Calculated properties

orthorhombic Ti₅Mo₃ (Cmmm, orthorhombic) / r2SCAN+SOC / atomic volume 16.2 Å³/atom
orthorhombic Ge₂Si₅C (Amm2, orthorhombic) / GFN1-xTB (tight binding) / atomic volume 19.7 Å³/atom
hexagonal Ti₄ZnInO₂ (P6̄m2, hexagonal) / vdW-DF3-opt1 / atomic volume 13.4 Å³/atom
A15 V₃Co / LAK / atomic volume 12.9 Å³/atom
monoclinic Ag₆Si (C2/m, monoclinic) / HISS / atomic volume 17.2 Å³/atom
V5Pt3 (P-4m2) / DFT (r2SCAN) / atomic volume 14.0 Å³/atom
2H-GaAs, +1.5% (112̄0) biaxial strain / TPSSh / atomic volume 23.5 Å³/atom; vs experimental value: unstrained GaAs (F-43m): volume 22.59 Å³/atom (diffraction)
orthorhombic PdSi (Cmcm, orthorhombic) / r2SCAN-L / atomic volume 15.8 Å³/atom; vs experimental value: PdSi (Pnma): volume 14.51 Å³/atom (diffraction)